According to HSE, smithsonite (zinc carbonate) in R3̄c, No. 167 has a volume of 9.5 Å^3/atom. In the lab, it shows a volume of 9.39 Å³/atom (diffraction).